Computed values

At the r2SCAN meta-GGA level, SrAl2(PO4)2F2 (space group P2_12_12_1) shows an average volume per atom of 11.4 Å³ per atom. When it is measured, the volume is 11.41 Å³/atom (diffraction).
According to r2SCAN meta-GGA, Gd6Co2Al (space group Immm) has a 5d-projected local density of states at the Fermi level per eV per gadolinium atom of 0.54, a 4f-projected local density of states at the Fermi level per eV per gadolinium atom of 0.020, a 3d-projected local density of states at the Fermi level per eV per cobalt atom of 0.35 and a 3p-projected local density of states at the Fermi level per eV per aluminum atom of 0.43.